Relaxed structures from a DFT study of Mn on Al's site in MgAl2O4 (Fd-3m)

They can include metastable forms and reference structures, such as a clean host or a free molecule. Learned potentials proposed many of the starting structures, and made any amorphous part.

A periodic cell (Al23Mg12MnO48, charge +2), relaxed in HSE06:
84
Lattice="-8.0847 -4.0424 4.0424 -4.0424 4.0424 8.0847 -4.0424 8.0847 -4.0424" pbc="T T T"
Al -4.066 6.104 -1.994
O -5.942 6.175 -1.92
O -10.013 3.934 -0.101
O -4.151 6.165 -0.123
O -5.95 7.974 -0.119
Al -2.028 2.023 0.006
Al -8.089 4.048 -0.007
Al -6.07 6.069 -0.005
O -3.932 1.918 0.103
O -6.189 4.164 0.108
O -7.988 5.972 0.113
Mg -7.06 1.008 1.006
Mg -11.118 5.091 1.01
Mg -7.05 9.131 0.971
O -3.932 0.114 1.902
O -10.261 1.872 1.866
O -2.136 1.917 1.907
O -7.994 4.161 1.916
O -6.197 5.962 1.91
Al -2.034 0.018 2.009
Al -4.048 2.026 2.016
Al -6.063 4.034 2.023
Al -8.073 6.034 1.986
O -8.211 -0.097 2.113
Al -10.077 -0.018 2.051
O -5.96 2.136 2.125
O -12.229 3.933 2.116
O -4.165 3.938 2.131
O -9.963 6.223 2.165
O -8.169 8.004 2.198
Mg -5.059 -0.998 3.007
Mg -9.106 3.004 3.022
Mg -5.024 7.048 2.996
O -8.202 -1.89 3.925
O -10.015 -0.097 3.917
O -4.165 2.134 3.929
O -5.965 3.936 3.928
Al -8.091 0.005 4.037
Al -6.069 2.029 4.026
Al -12.135 4.047 4.039
Al -4.048 4.047 4.037
O -8.177 6.244 3.951
O -9.928 8.004 3.958
Mn -8.091 8.091 4.037
O -7.979 1.901 4.149
O -10.212 4.161 4.133
O -12.015 5.972 4.141
Al -10.142 6.033 4.054
O -6.253 8.174 4.115
O -8.006 9.934 4.123
O -6.167 0.107 4.156
Mg -11.122 1.008 5.067
Mg -7.052 5.034 5.076
Mg -11.156 9.131 5.077
O -12.019 4.164 5.939
O -10.218 5.962 5.931
O -8.011 8.175 5.876
Al -6.105 0.027 6.022
O -7.971 0.107 5.96
O -6.176 1.898 5.951
O -3.939 4.158 5.954
Al -8.102 2.029 6.059
Al -10.105 4.034 6.065
Al -12.132 6.069 6.059
O -10.003 2.135 6.168
O -8.199 3.935 6.163
O -14.048 6.174 6.186
O -5.962 6.195 6.165
O -12.246 7.973 6.178
Mg -5.088 3.061 7.04
Mg -9.12 -0.998 7.069
Mg -9.131 7.049 7.103
O -8.199 2.134 7.964
O -9.997 3.937 7.963
O -12.251 6.165 7.977
Al -10.112 2.026 8.08
Al -8.09 4.047 8.079
Al -14.122 6.105 8.062
O -10.226 0.114 8.196
O -12.025 1.918 8.196
O -6.174 4.159 8.188
O -10.221 1.917 9.992
Al -10.119 0.018 10.094
Al -12.122 2.023 10.1

A periodic cell (Al23Mg12MnO48, charge -2, net moment 4 μB), relaxed in HSE06 with forces of up to 0.14 eV/Å left:
84
Lattice="-8.0847 -4.0424 4.0424 -4.0424 4.0424 8.0847 -4.0424 8.0847 -4.0424" pbc="T T T"
Al -3.991 6.113 -1.976
Al -6.066 8.082 -2.003
O -5.946 6.188 -1.907
O -9.92 3.979 -0.143
O -4.176 6.217 -0.052
O -5.996 7.976 -0.091
Al -2.014 2.022 -0.003
Al -8.034 4.043 -0.048
Al -6.062 6.064 0
O -3.929 1.907 0.112
O -6.127 4.151 0.09
O -7.947 5.911 0.051
Mg -7.095 1.017 1.008
Mg -11.159 4.953 0.966
Mg -7.102 9.088 1.056
O -7.94 4.105 1.838
O -3.938 0.111 1.912
O -2.138 1.912 1.914
O -6.176 5.939 1.907
O -8.291 7.854 1.899
Al -10.075 0.056 2.05
O -10.135 1.987 1.99
Al -4.04 2.021 2.021
Al -6.057 4.045 2.002
Al -8.131 6.014 1.975
O -5.943 2.131 2.128
O -4.142 3.932 2.13
O -10.072 6.097 2.053
O -8.154 -0.118 2.168
O -12.268 3.979 2.205
Mg -5.049 -1.016 3.054
Mg -9.049 3.131 3.076
Mg -5.096 7.081 3.062
O -8.317 5.882 3.807
O -10.225 7.854 3.834
O -8.196 -1.939 3.929
O -4.151 2.135 3.93
O -5.947 3.932 3.927
O -9.956 -0.118 3.971
Al -8.083 0 4.042
Al -6.066 2.02 4.044
Al -4.042 4.042 4.043
Al -10.149 6.014 3.994
Mn -8.083 8.086 4.041
O -6.21 0.118 4.114
Al -12.173 4.043 4.091
O -7.97 1.938 4.155
O -10.287 4.106 4.185
O -12.073 5.911 4.177
O -5.941 8.315 4.25
O -7.848 10.289 4.277
Mg -11.117 1.016 5.03
Mg -7.09 5.088 5.035
Mg -11.069 9.088 5.023
O -8.011 0.118 5.915
O -6.18 1.907 5.944
O -3.925 4.153 5.949
O -10.218 5.939 5.948
Al -6.09 -0.056 6.035
O -12.034 4.152 5.998
Al -8.081 2.02 6.059
Al -10.122 4.045 6.068
Al -12.125 6.063 6.063
O -12.215 7.976 6.129
Al -14.128 8.082 6.059
O -9.997 2.131 6.182
O -8.197 3.932 6.177
O -14.032 6.189 6.179
O -5.943 6.177 6.181
O -7.874 8.315 6.184
Mg -9.063 7.081 7.029
Mg -9.071 -1.016 7.076
Mg -5.033 2.996 7.091
O -12.177 6.217 7.949
O -8.194 2.135 7.974
O -9.995 3.932 7.982
Al -10.104 2.021 8.084
Al -8.082 4.042 8.083
Al -14.101 6.113 8.134
O -10.213 0.111 8.187
O -12.013 1.907 8.196
O -6.176 4.153 8.199
O -10.211 1.912 9.987
Al -12.128 2.022 10.11

A periodic cell (Al23Mg12MnO48, charge +4), relaxed in HSE06:
84
Lattice="-8.0847 -4.0424 4.0424 -4.0424 4.0424 8.0847 -4.0424 8.0847 -4.0424" pbc="T T T"
Al -4.034 6.057 -2.004
O -5.947 6.169 -1.907
O -10 3.933 -0.093
O -4.145 6.165 -0.11
O -5.954 7.966 -0.105
Al -2.016 2.019 0.004
Al -8.082 4.042 -0.027
Al -6.061 6.064 0
O -3.925 1.91 0.103
O -6.169 4.161 0.104
O -7.977 5.963 0.11
Mg -7.067 1.014 1.004
Mg -11.115 5.064 1.029
Mg -7.059 9.119 1.013
O -3.936 0.113 1.91
O -10.219 1.895 1.902
O -2.133 1.908 1.921
O -7.953 4.18 1.889
O -6.176 5.958 1.906
Al -10.081 -0.002 2.023
Al -2.043 0 2.033
Al -4.04 2.021 2.021
Al -6.038 4.043 2.009
Al -8.089 6.07 2.004
O -8.186 -0.116 2.121
O -5.948 2.135 2.121
O -4.144 3.929 2.132
O -9.989 6.19 2.14
O -8.193 7.984 2.149
O -12.254 3.905 2.153
Mg -5.061 -1.006 3.028
Mg -9.093 3.021 3.013
Mg -5.038 7.067 3.019
O -8.19 -1.91 3.939
O -9.983 -0.122 3.917
O -4.156 2.133 3.939
O -5.948 3.923 3.916
O -8.185 6.195 3.926
O -9.977 7.977 3.938
Al -8.083 0 4.042
Al -6.065 2.023 4.038
Al -4.052 4.035 4.044
Al -10.124 6.046 4.04
Mn -8.083 8.085 4.042
O -7.975 1.91 4.145
Al -12.125 4.043 4.069
O -10.207 4.152 4.135
O -6.189 8.193 4.146
O -6.182 0.122 4.168
O -12.02 5.95 4.154
O -7.98 9.975 4.158
Mg -11.105 1.006 5.056
Mg -7.062 5.054 5.055
Mg -11.128 9.103 5.066
O -10.21 5.951 5.935
O -7.972 8.186 5.935
O -7.979 0.117 5.963
O -6.18 1.91 5.96
Al -10.106 4.048 6.038
O -3.932 4.149 5.961
O -12.011 4.151 5.951
Al -6.084 0.002 6.061
Al -8.089 2.025 6.061
Al -12.125 6.064 6.063
Al -14.144 8.079 6.089
O -9.992 2.131 6.174
O -8.191 3.936 6.166
O -14.04 6.176 6.192
O -5.943 6.175 6.167
O -12.239 7.976 6.176
Mg -9.099 -1.014 7.08
Mg -5.061 3.031 7.072
Mg -9.106 7.051 7.071
O -9.971 3.922 7.946
O -8.195 2.137 7.974
O -12.23 6.177 7.973
Al -10.104 2.021 8.085
Al -8.071 4.05 8.082
Al -14.126 6.081 8.087
O -10.236 0.12 8.223
O -12.012 1.905 8.195
O -6.175 4.162 8.21
O -10.216 1.911 9.995
Al -12.119 2.018 10.108

A periodic cell (Al23Mg12MnO48, charge +2, net moment 2 μB), relaxed in HSE06:
84
Lattice="-8.0847 -4.0424 4.0424 -4.0424 4.0424 8.0847 -4.0424 8.0847 -4.0424" pbc="T T T"
Al -4.038 6.088 -1.998
Al -6.049 8.086 -2.011
O -5.937 6.176 -1.915
O -9.998 3.933 -0.103
O -4.149 6.168 -0.111
O -5.947 7.972 -0.11
Al -2.021 2.022 0.004
Al -8.08 4.043 -0.003
Al -6.061 6.064 0
O -3.933 1.909 0.103
O -6.176 4.155 0.109
O -7.974 5.959 0.111
Mg -7.069 1.013 1.002
Mg -11.106 5.063 1.019
Mg -7.045 9.107 1.003
O -3.921 0.119 1.906
O -10.224 1.894 1.901
O -2.128 1.913 1.913
O -7.98 4.152 1.915
O -6.186 5.951 1.914
Al -10.093 0.004 2.032
Al -4.04 2.021 2.021
Al -6.074 4.042 2.01
Al -8.085 6.039 1.997
O -8.198 -0.115 2.127
O -5.953 2.129 2.129
O -12.228 3.933 2.127
O -4.159 3.923 2.136
O -9.984 6.19 2.141
O -8.185 7.982 2.151
Mg -5.043 -1.013 3.029
Mg -9.102 3.022 3.023
Mg -5.044 7.063 3.005
O -8.191 -1.901 3.934
O -9.998 -0.115 3.927
O -4.148 2.133 3.939
O -5.952 3.922 3.93
O -8.19 6.196 3.935
O -9.973 7.982 3.94
Al -8.083 0 4.042
Al -6.06 2.021 4.038
Al -12.127 4.042 4.045
Al -4.041 4.042 4.043
Al -10.128 6.04 4.039
Mn -8.083 8.085 4.042
O -10.21 4.152 4.145
O -6.192 8.188 4.144
O -7.976 9.974 4.149
O -6.168 0.115 4.158
O -7.974 1.901 4.151
O -12.014 5.959 4.151
Mg -11.123 1.013 5.055
Mg -7.066 5.047 5.059
Mg -11.122 9.107 5.08
O -12.015 4.155 5.949
O -10.211 5.951 5.939
O -7.98 8.188 5.933
O -7.967 0.115 5.957
O -6.167 1.901 5.957
O -3.928 4.163 5.954
Al -6.072 -0.004 6.053
Al -8.086 2.02 6.066
Al -10.115 4.042 6.051
Al -12.125 6.064 6.063
Al -14.135 8.086 6.076
O -9.996 2.129 6.172
O -8.195 3.922 6.173
O -14.039 6.176 6.188
O -5.956 6.184 6.169
O -12.235 7.972 6.177
Mg -9.096 -1.013 7.082
Mg -5.057 3.038 7.068
Mg -9.12 7.063 7.081
O -8.186 2.133 7.977
O -9.988 3.923 7.966
O -12.236 6.168 7.976
Al -10.104 2.021 8.084
Al -8.082 4.042 8.084
Al -14.122 6.088 8.087
O -10.219 0.119 8.204
O -12.022 1.909 8.192
O -6.171 4.163 8.196
O -10.212 1.913 9.997
Al -12.121 2.022 10.104

A periodic cell (Al23Mg12MnO48, charge +4), relaxed in DD-RSH-CAM:
84
Lattice="-8.0847 -4.0424 4.0424 -4.0424 4.0424 8.0847 -4.0424 8.0847 -4.0424" pbc="T T T"
Al -4.053 6.104 -1.984
Al -6.039 8.088 -1.997
O -5.931 6.186 -1.912
O -9.999 3.929 -0.099
O -4.15 6.164 -0.121
O -5.938 7.97 -0.112
Al -2.019 2.026 0.007
Al -8.078 4.043 -0.005
Al -6.061 6.064 0
O -3.933 1.902 0.099
O -6.184 4.157 0.112
O -7.973 5.963 0.121
Mg -7.07 1.013 0.998
Mg -11.094 5.077 1.031
Mg -7.025 9.119 0.998
O -3.913 0.136 1.899
O -10.254 1.861 1.87
O -2.128 1.913 1.915
O -7.984 4.156 1.917
O -6.193 5.941 1.912
Al -10.089 -0.011 2.037
Al -4.04 2.021 2.021
Al -6.084 4.038 1.996
Al -8.07 6.022 1.983
O -8.211 -0.126 2.121
O -5.953 2.129 2.127
O -12.223 3.928 2.125
O -4.168 3.906 2.144
O -9.953 6.225 2.172
O -8.168 8.003 2.22
Mg -5.038 -1.013 3.029
Mg -9.114 3.007 3.011
Mg -5.039 7.051 2.985
O -8.187 -1.887 3.938
O -10.003 -0.126 3.914
O -4.148 2.14 3.944
O -5.951 3.902 3.925
O -8.176 6.258 3.949
Al -8.083 0 4.042
Al -6.062 2.016 4.034
Al -12.129 4.042 4.046
Al -4.041 4.043 4.043
O -9.904 8.002 3.956
Mn -8.082 8.085 4.041
O -7.978 1.886 4.146
O -10.208 4.156 4.141
Al -10.141 6.023 4.055
O -6.262 8.167 4.127
O -7.99 9.911 4.136
O -6.162 0.126 4.17
O -12.004 5.963 4.152
Mg -11.127 1.013 5.055
Mg -7.062 5.044 5.063
Mg -11.126 9.119 5.099
O -12.013 4.157 5.94
O -10.213 5.941 5.932
O -7.996 8.168 5.864
Al -6.077 0.011 6.048
O -7.955 0.126 5.963
O -6.166 1.9 5.959
Al -10.128 4.039 6.041
O -3.923 4.183 5.953
Al -8.09 2.017 6.064
Al -12.125 6.064 6.063
Al -14.121 8.089 6.087
O -9.998 2.129 6.172
O -8.2 3.902 6.174
O -14.037 6.186 6.195
O -5.957 6.185 6.168
O -12.237 7.97 6.186
Mg -9.095 -1.013 7.087
Mg -5.061 3.041 7.064
Mg -9.139 7.051 7.085
O -8.182 2.14 7.977
O -9.981 3.907 7.957
O -12.246 6.164 7.975
Al -10.104 2.022 8.085
Al -8.082 4.042 8.084
Al -14.108 6.105 8.073
O -10.226 0.136 8.212
O -12.026 1.902 8.192
O -6.172 4.183 8.202
O -10.21 1.913 9.997
Al -12.117 2.026 10.106

A periodic cell (Al23Mg12MnO48, charge +4, net moment 4 μB), relaxed in DD-RSH-CAM with forces of up to 0.19 eV/Å left:
84
Lattice="-8.0847 -4.0424 4.0424 -4.0424 4.0424 8.0847 -4.0424 8.0847 -4.0424" pbc="T T T"
Al -4.033 6.174 -1.987
Al -6.052 8.103 -1.986
O -5.929 6.196 -1.916
O -9.986 3.938 -0.117
O -4.152 6.182 -0.13
O -5.936 7.972 -0.107
Al -2.025 2.007 -0.004
Al -8.066 4.031 0
Al -6.062 6.064 0
O -3.942 1.842 0.105
O -6.187 4.155 0.106
O -7.972 5.945 0.129
Mg -6.973 9.207 0.927
Mg -7.039 1.034 1.001
Mg -11.107 5.074 1.009
O -10.232 1.9 1.899
O -2.152 1.906 1.901
O -7.972 4.12 1.913
O -6.194 5.931 1.916
O -3.935 0.113 2.012
Al -4.04 2.021 2.021
O -4.145 3.929 2.03
Al -6.071 4.024 1.986
Al -8.089 5.953 1.986
O -8.198 7.971 1.987
O -8.16 -0.084 2.123
Al -10.007 0.029 2.05
O -5.928 2.137 2.14
O -12.236 3.965 2.128
O -9.975 6.185 2.143
Mg -9.1 3.011 3.033
Mg -5.057 7.051 3.013
Mg -5.075 -1.032 3.079
Al -4.022 4.065 3.805
O -8.193 -1.903 3.913
O -9.986 -0.116 3.905
O -4.139 2.2 3.937
O -5.889 3.945 3.914
O -8.184 6.22 3.892
O -9.956 7.993 3.901
Al -8.083 0 4.042
Al -6.055 2.035 4.046
Al -12.141 4.054 4.042
Al -10.136 6.03 4.03
Mn -8.083 8.085 4.042
O -6.179 0.116 4.179
O -7.972 1.903 4.171
O -10.222 4.147 4.158
O -12.018 5.954 4.161
O -6.209 8.177 4.183
O -7.982 9.95 4.192
Mg -6.936 5.158 4.948
Mg -11.091 1.032 5.005
Mg -11.108 9.119 5.072
O -8.198 3.901 5.878
O -10.222 5.925 5.924
Al -6.158 -0.029 6.034
O -8.006 0.084 5.961
O -6.201 1.871 5.955
Al -10.205 4.025 6.047
O -12.039 4.151 5.954
Al -8.105 1.935 6.051
Al -12.125 6.064 6.063
Al -14.045 8.102 6.079
O -7.967 8.198 6.098
O -9.996 2.132 6.194
O -3.925 4.184 6.249
O -14.028 6.202 6.203
O -5.923 6.215 6.171
O -12.211 7.976 6.173
Mg -9.126 -1.034 7.084
Mg -5.187 2.927 7.179
Mg -9.193 6.962 7.157
O -8.175 2.184 7.935
O -9.931 3.945 7.929
O -12.232 6.173 7.966
Al -10.104 2.021 8.085
Al -14.114 6.097 8.096
O -10.276 0.097 8.24
O -12.032 1.858 8.234
O -6.233 4.139 8.213
Al -8.101 4.02 8.322
O -10.212 1.91 9.975
Al -12.103 2.108 10.118

A periodic cell (Al23Mg12MnO48, charge +2), relaxed in DD-RSH-CAM with forces of up to 0.17 eV/Å left:
84
Lattice="-8.0847 -4.0424 4.0424 -4.0424 4.0424 8.0847 -4.0424 8.0847 -4.0424" pbc="T T T"
Al -4.064 6.111 -1.989
O -5.94 6.179 -1.914
O -10.01 3.933 -0.104
O -4.154 6.168 -0.123
O -5.944 7.972 -0.119
Al -2.026 2.023 0.003
Al -8.091 4.048 -0.005
Al -6.07 6.068 -0.005
O -3.928 1.914 0.106
O -6.194 4.164 0.109
O -7.984 5.97 0.112
Mg -7.058 1.008 1.006
Mg -11.116 5.093 1.012
Mg -7.048 9.134 0.974
O -3.926 0.118 1.897
O -10.265 1.867 1.862
O -2.141 1.912 1.901
O -7.992 4.162 1.915
O -6.198 5.958 1.904
Al -2.032 0.017 2.011
Al -4.048 2.026 2.016
Al -6.065 4.036 2.021
Al -8.075 6.026 1.979
O -8.211 -0.1 2.115
Al -10.07 -0.017 2.058
O -5.956 2.14 2.13
O -12.232 3.933 2.117
O -4.17 3.935 2.135
O -9.959 6.228 2.169
O -8.173 7.999 2.21
Mg -5.06 -0.998 3.005
Mg -9.108 3.001 3.02
Mg -5.027 7.045 2.995
O -8.204 -1.886 3.923
O -10.012 -0.1 3.917
O -4.168 2.138 3.926
O -5.962 3.932 3.925
O -8.181 6.254 3.945
Al -8.091 0.005 4.037
Al -6.07 2.029 4.028
Al -12.133 4.048 4.037
Al -4.049 4.047 4.037
O -9.916 8 3.955
Mn -8.091 8.09 4.037
O -10.213 4.162 4.136
O -12.015 5.969 4.143
Al -10.148 6.025 4.053
O -6.265 8.179 4.12
O -8 9.924 4.127
O -6.169 0.11 4.156
O -7.977 1.895 4.151
Mg -11.121 1.008 5.069
Mg -7.051 5.035 5.077
Mg -11.154 9.135 5.08
O -6.179 1.896 5.948
O -12.019 4.164 5.934
O -10.223 5.958 5.93
O -8.008 8.179 5.864
Al -6.112 0.026 6.015
O -7.971 0.11 5.958
O -3.936 4.163 5.95
Al -8.099 2.029 6.058
Al -10.106 4.036 6.063
Al -12.133 6.069 6.058
O -9.997 2.14 6.172
O -8.202 3.932 6.166
O -14.042 6.179 6.187
O -5.96 6.198 6.168
O -12.247 7.972 6.184
Mg -5.089 3.06 7.039
Mg -9.123 -0.998 7.068
Mg -9.133 7.045 7.1
O -8.202 2.138 7.96
O -9.993 3.935 7.957
O -12.25 6.168 7.973
Al -10.112 2.026 8.079
Al -8.09 4.047 8.079
Al -14.116 6.112 8.064
O -10.231 0.118 8.202
O -12.021 1.914 8.199
O -6.177 4.163 8.192
O -10.227 1.912 9.987
Al -10.117 0.017 10.096
Al -12.125 2.023 10.101

A periodic cell (Al23Mg12MnO48, charge +2, net moment 2 μB), relaxed in DD-RSH-CAM with forces of up to 0.12 eV/Å left:
84
Lattice="-8.0847 -4.0424 4.0424 -4.0424 4.0424 8.0847 -4.0424 8.0847 -4.0424" pbc="T T T"
Al -4.034 6.098 -1.996
O -5.924 6.178 -1.91
O -10 3.961 -0.108
O -4.158 6.168 -0.113
O -5.95 7.972 -0.114
Al -2.026 2.014 0.005
Al -8.081 4.06 -0.004
Al -6.07 6.068 -0.005
O -3.928 1.912 0.111
O -6.189 4.164 0.103
O -7.981 5.969 0.102
Mg -7.063 1.015 1.006
Mg -11.136 5.083 1.007
Mg -7.066 9.128 0.987
O -3.923 0.112 1.897
O -10.228 1.891 1.887
O -2.139 1.906 1.903
O -7.99 4.167 1.904
O -6.214 5.959 1.9
Al -2.026 0.014 2.014
Al -4.048 2.026 2.016
Al -6.071 4.038 2.018
Al -8.105 6.038 1.985
O -8.217 -0.097 2.116
Al -10.079 0.003 2.123
O -5.958 2.146 2.129
O -12.234 3.927 2.128
O -4.173 3.94 2.135
O -9.995 6.204 2.145
O -8.227 7.992 2.167
Mg -4.966 6.977 2.927
Mg -5.064 -0.997 3.003
Mg -9.088 3.012 3.025
O -8.207 -1.888 3.92
O -4.168 2.14 3.921
O -5.964 3.937 3.923
O -8.225 6.221 3.939
O -10.128 7.978 3.924
O -9.998 -0.102 3.952
Al -8.091 0.005 4.037
Al -6.07 2.038 4.026
Al -12.142 4.035 4.036
Al -4.049 4.042 4.039
Al -10.141 5.961 4.031
Mn -8.091 8.09 4.037
O -6.183 0.112 4.122
O -10.224 4.134 4.14
O -12.008 5.962 4.144
O -7.957 9.958 4.135
O -7.974 1.897 4.155
O -6.053 8.201 4.15
Mg -11.118 1.007 5.071
Mg -7.064 5.044 5.072
Mg -11.215 9.202 5.147
O -6.177 1.891 5.943
O -12.012 4.166 5.931
O -3.938 4.165 5.947
O -10.222 5.953 5.921
O -7.954 8.187 5.907
Al -6.102 0.007 5.951
O -7.965 0.107 5.958
Al -8.093 2.029 6.057
Al -10.099 4.037 6.067
Al -12.133 6.069 6.058
O -10.002 2.141 6.178
O -8.201 3.93 6.169
O -14.044 6.184 6.196
O -5.962 6.203 6.174
O -12.254 7.971 6.186
Mg -5.075 3.05 7.044
Mg -9.119 -1.005 7.068
Mg -9.115 7.051 7.087
O -8.207 2.144 7.959
O -9.998 3.937 7.958
O -12.259 6.175 7.973
Al -10.112 2.026 8.079
Al -8.09 4.052 8.078
Al -14.125 6.175 8.085
O -10.226 0.116 8.201
O -12.016 1.908 8.201
O -6.175 4.158 8.193
O -10.222 1.912 9.981
Al -10.125 0.015 10.092
Al -12.131 2.023 10.102

A periodic cell (Al23Mg12MnO48, charge +1, net moment 3 μB), relaxed in DD-RSH-CAM with forces of up to 0.23 eV/Å left:
84
Lattice="-8.0847 -4.0424 4.0424 -4.0424 4.0424 8.0847 -4.0424 8.0847 -4.0424" pbc="T T T"
Al -4.049 6.094 -2
O -5.944 6.18 -1.915
O -10.001 3.932 -0.112
O -4.159 6.178 -0.118
O -5.952 7.973 -0.121
Al -2.029 2.026 -0.001
Al -8.087 4.048 -0.008
Al -6.07 6.069 -0.005
O -3.933 1.913 0.107
O -6.187 4.164 0.11
O -7.98 5.959 0.107
Mg -7.07 1.012 1.007
Mg -11.124 5.071 1.004
Mg -7.064 9.116 0.989
O -3.931 0.117 1.9
O -10.237 1.901 1.89
O -2.141 1.912 1.902
O -7.984 4.162 1.905
O -6.194 5.958 1.904
Al -10.088 0.003 2.04
Al -2.029 0.011 2.011
Al -4.048 2.026 2.016
Al -6.068 4.042 2.02
Al -8.09 6.043 1.989
O -8.209 -0.104 2.125
O -5.955 2.14 2.129
O -12.24 3.932 2.127
O -4.166 3.936 2.133
O -9.986 6.193 2.142
O -8.196 7.982 2.16
Mg -5.061 -1.001 3.016
Mg -9.1 3.023 3.028
Mg -5.042 7.063 3.01
O -8.208 -1.895 3.92
O -10.003 -0.104 3.919
O -4.163 2.139 3.925
O -5.959 3.933 3.926
O -8.2 6.211 3.927
O -9.967 7.982 3.932
Al -8.091 0.005 4.037
Al -6.067 2.027 4.032
Al -12.136 4.048 4.041
Al -4.048 4.047 4.037
Al -10.138 6.043 4.038
Mn -8.089 8.088 4.038
O -10.223 4.163 4.144
O -12.021 5.96 4.147
O -6.212 8.198 4.142
O -7.982 9.966 4.146
O -6.179 0.114 4.155
O -7.973 1.904 4.154
Mg -11.121 1.012 5.058
Mg -7.064 5.046 5.063
Mg -11.139 9.116 5.064
O -7.972 0.114 5.948
O -6.181 1.898 5.947
O -12.018 4.164 5.941
O -3.938 4.161 5.948
O -10.223 5.958 5.933
O -7.986 8.198 5.915
Al -6.094 0.005 6.034
Al -8.096 2.027 6.061
Al -10.108 4.042 6.06
Al -12.133 6.069 6.058
O -9.998 2.141 6.173
O -8.201 3.933 6.169
O -14.043 6.179 6.184
O -5.958 6.195 6.169
O -12.249 7.973 6.176
Mg -9.112 -1.001 7.067
Mg -5.075 3.048 7.053
Mg -9.117 7.063 7.086
O -8.203 2.139 7.965
O -9.995 3.936 7.962
O -12.246 6.178 7.969
Al -10.112 2.026 8.079
Al -8.09 4.047 8.079
Al -14.128 6.094 8.079
O -10.228 0.117 8.197
O -12.021 1.913 8.195
O -6.18 4.161 8.19
O -10.225 1.912 9.986
Al -10.116 0.011 10.099
Al -12.128 2.025 10.099

A periodic cell (Al23Mg12MnO48, net moment 4 μB), relaxed in DD-RSH-CAM with forces of up to 0.12 eV/Å left:
84
Lattice="-8.0847 -4.0424 4.0424 -4.0424 4.0424 8.0847 -4.0424 8.0847 -4.0424" pbc="T T T"
Al -4.022 6.069 -1.97
Al -6.056 8.079 -2.018
O -5.935 6.168 -1.904
O -9.988 3.926 -0.122
O -4.154 6.203 -0.077
O -5.948 7.972 -0.12
Al -2.013 2.017 0.01
Al -8.077 4.04 -0.01
Al -6.061 6.064 -0.001
O -3.919 1.898 0.124
O -6.176 4.156 0.12
O -7.967 5.923 0.077
Mg -7.076 1.006 1.017
Mg -11.124 5.036 1.001
Mg -7.073 9.102 0.979
O -3.923 0.109 1.911
O -10.196 1.929 1.917
O -2.131 1.901 1.913
O -7.971 4.157 1.897
O -6.188 5.957 1.902
O -8.248 7.924 1.949
Al -4.041 2.022 2.021
Al -6.066 4.047 2.019
Al -8.102 6.059 1.97
O -8.2 -0.116 2.14
Al -10.098 0.016 2.069
O -5.951 2.14 2.129
O -12.235 3.928 2.144
O -4.157 3.934 2.131
O -10.012 6.157 2.125
Mg -5.051 -1.01 3.032
Mg -9.083 3.05 3.04
Mg -5.046 7.07 3.025
O -8.195 -1.917 3.923
O -4.162 2.144 3.918
O -5.952 3.935 3.924
O -8.205 6.158 3.901
O -10.012 7.965 3.9
O -9.961 -0.118 3.963
Al -8.082 0.001 4.043
Al -6.068 2.025 4.032
Al -4.043 4.044 4.036
Al -10.122 6.049 4.023
Mn -8.083 8.085 4.042
O -6.202 0.118 4.12
Al -12.132 4.044 4.051
O -7.971 1.919 4.16
O -10.221 4.159 4.164
O -12.019 5.946 4.159
O -6.153 8.204 4.183
O -7.96 10.011 4.184
Mg -11.112 1.01 5.052
Mg -7.067 5.052 5.058
Mg -11.12 9.099 5.058
O -7.966 0.115 5.946
O -6.168 1.902 5.94
O -3.93 4.153 5.946
O -10.208 5.961 5.94
Al -6.068 -0.015 6.014
O -12.008 4.168 5.958
Al -8.079 2.021 6.062
Al -10.1 4.045 6.068
Al -12.125 6.064 6.064
O -7.919 8.246 6.136
O -9.988 2.138 6.182
O -8.193 3.931 6.181
O -14.042 6.167 6.187
O -5.953 6.184 6.187
O -12.242 7.96 6.168
Mg -9.09 -1.007 7.068
Mg -5.055 3.034 7.07
Mg -9.093 7.067 7.106
O -8.194 2.136 7.97
O -9.988 3.931 7.974
O -12.231 6.18 7.968
Al -10.104 2.021 8.085
Al -8.08 4.041 8.09
Al -14.128 6.078 8.103
O -10.22 0.111 8.196
O -12.014 1.906 8.198
O -6.172 4.15 8.204
O -10.219 1.905 9.988
Al -10.108 -0.003 10.102
Al -12.128 2.021 10.106
